Calculated properties

Within mBEEF, MnPbO₃ (R3̄) is found to have a largest spin moment on one atom of 2.752 μB. Within DFT (r2SCAN), TiFeCoGa (F4̄3m) (same cell size and shape as TiFeCoAl) is found to have a largest spin moment on one atom of 0.001 μB. HfVSi2O7 (C2) was studied in BEEF-vdW, where its largest spin moment on one atom equals 2.644 μB. FeAuF₆ (R3̄) (biaxial ε_∥ = -1.6%, (101̄0) plane) was studied in hybrid DFT (HSE06), where its largest spin moment on one atom equals 4.190 μB, its energy relative to the unstrained cell equals 1.497 meV/atom and its mean in-plane stress, positive in tension equals -1.051 GPa. wurtzite MnO was studied in HISS (remark: not the ground state), where its largest spin moment on one atom equals 4.340 μB. Experiment gives MnO (Fm-3m) an ordered moment of 4.58 μB (for Mn). L12 MnNi3 (Pm-3m) was studied in HISS, where its largest spin moment on one atom equals 4.060 μB. Experiment gives it an ordered moment of 3.18 μB (powder, for Mn, ordered, W = 0.905, neutron diffraction). Within PBEsol+SOC, ZrVBr₆ (P3̄1m) (at 1.5 gigapascals) is found to have a largest spin moment on one atom of 2.336 μB and a largest orbital moment on one atom, in size of 0.004 μB. VInSbF6 (P3) (+1% biaxial strain in the (0001) plane) was studied in DFT (r2SCAN), where its largest spin moment on one atom equals 2.362 μB. Sc₂MnNbO₇ (Cm) was studied in AM05+U, where its largest spin moment on one atom equals 3.782 μB. MgV₂F₆ (C2/m) was studied in PBEsol+SOC (remark: not the ground state), where its largest spin moment on one atom equals 2.664 μB and its largest orbital moment on one atom, in size equals 0.038 μB. Within M06, Rb₂VMnF₆ (Fm3̄m) is found to have a largest spin moment on one atom of 4.762 μB. NiSnF₆ (R3̄) (-3% uniaxial deformation along [0001]) was studied in DD-r2SCANH, where its largest spin moment on one atom equals 1.859 μB. Within r2SCAN+D3(BJ)+SOC, CdI2-type VI₂ (P3̄m1) (-3% uniaxial deformation along [11̄00]) is found to have a largest spin moment on one atom of 2.680 μB and a largest orbital moment on one atom, in size of 0.015 μB. Within MVS, NiNb₂O₆ (C2/m) is found to have a largest spin moment on one atom of 1.727 μB. Li₂MnSnSe₄ (I4̄) was studied in TASK, where its largest spin moment on one atom equals 4.527 μB. Within AK13, LiFeF6 (R-3) (on the lattice of LiOsF6) is found to have a largest spin moment on one atom of 2.441 μB. Within PBEsol+SOC, CaFeO₄ (I4̄) (same cell size and shape as CaRuO₄) is found to have a largest spin moment on one atom of 1.179 μB and a largest orbital moment on one atom, in size of 0.022 μB. Within B3PW91, CuCrO₂ (Cmcm) (+3% uniaxial deformation along [100]) is found to have a largest spin moment on one atom of 2.835 μB. As measured, CuCrO2 (R-3m) has an ordered moment of 2.8 μB (for Cr, give or take 0.2, the largest moment of an elliptical helix, at 5 K, by neutron diffraction, on a single crystal). Within AM05, SrCuO₆I (P312) is found to have a largest spin moment on one atom of 0.000 μB. hexagonal Gd₂O₃ (biaxial ε_∥ = -3.6%, (101̄0) plane) was studied in PBEsol+SOC, where its largest spin moment on one atom equals 6.734 μB and its largest orbital moment on one atom, in size equals 0.016 μB. NaFePb₂O₆ (R3) was studied in DFT (r2SCAN), where its largest spin moment on one atom equals 2.274 μB. Sr₂CoZnO₂Se₂ (P3m1) (-1.5% uniaxial deformation along [112̄0]) was studied in DFT (r2SCAN) (remark: not the ground state), where its largest spin moment on one atom equals 2.336 μB, its energy relative to the unstrained cell equals 1.229 meV/atom and its uniaxial stress, positive in tension equals -1.288 GPa. Within hybrid DFT (HSE06), InGa₃VSb₅ (R3m) is found to have a largest spin moment on one atom of 2.260 μB. Within DFT (r2SCAN), alpha-O (C2/m) (at 6 gigapascals) is found to have a largest spin moment on one atom of 0.830 μB.